GW (G₀W₀@PBE) run on KNaAl2Te4 (I422) finished: calculated lowest direct bandgap = 2.527 eV
HSE06 hybrid DFT run on ordered Ge0.625Si0.375 (Pm) (remark: doubtful: the step to a band edge, which was taken from another method's bands, may not hold here) finished: calculated lowest direct bandgap = 0.872 eV
PBE+D4+U run on CuAlCl4 (Cmmm) finished: calculated lowest direct bandgap = 1.967 eV; vs lab value: CuAlCl4 (P-42c): optical gap = 4.3 eV (powder, diffuse reflectance edge)
WC run on bridgmanite (MgSiO3) (Pnma) finished: calculated lowest direct bandgap = 6.295 eV; vs lab value: MgSiO3 (enstatite, Pbca): band gap = 8.8 eV (300 K, normal-incidence specular reflectance)
GGA-PBEsol run on InS (R3m), on the lattice of InSe finished: calculated lowest direct bandgap = 0.280 eV; vs lab value: unstrained InS (orthorhombic, Pnnm): smallest direct gap = 2.58 eV (single crystal, 10 K, optical absorption)
GW (G₀W₀@PBE) run on ordered MoSe1.5Te0.5 (P3m1), -3% biaxial strain parallel to (0001) (remark: doubtful) finished: calculated lowest direct bandgap = 1.558 eV; vs lab value: MoSe1.5Te0.5 (alloy, P63/mmc): optical gap = 1.42 eV (1 layer, photoluminescence peak)
WC run on anti-CdCl2-type Cs2O (R-3m), -1% biaxial strain in the (0001) plane finished: calculated lowest direct bandgap = 1.534 eV; vs lab value: unstrained Cs2O (R-3m): smallest direct gap = 2.2 eV (powder, 4.2 K, optical absorption)
rev-vdW-DF2 run on WMoSe3Te (P3m1), +1.6% biaxial strain in the (0001) plane, other dimensions held finished: calculated lowest direct bandgap = 0.731 eV
DFT-LDA run on Nb2O5 (Pmmn) finished: calculated lowest direct bandgap = 2.931 eV; vs lab value: Nb2O5 (orthorhombic, Pbam): band gap = 3.5 eV
DFT-LDA run on SbSI (Pnma), under uniaxial strain of +0.75% in the [001] direction finished: calculated lowest direct bandgap = 1.504 eV; vs lab value: unstrained SbSI (paraelectric, Pnma): smallest direct gap = 1.88 eV (along c, 298 K, E parallel to c, absorption edge)
GGA-PBEsol run on BaInAs (P3m1), constrained to the SrInAs lattice finished: calculated lowest direct bandgap = 0.708 eV
r2SCAN meta-GGA run on Sn2HfTiO6 (Fm-3m), on the lattice of Pb2HfTiO6 finished: calculated lowest direct bandgap = 2.172 eV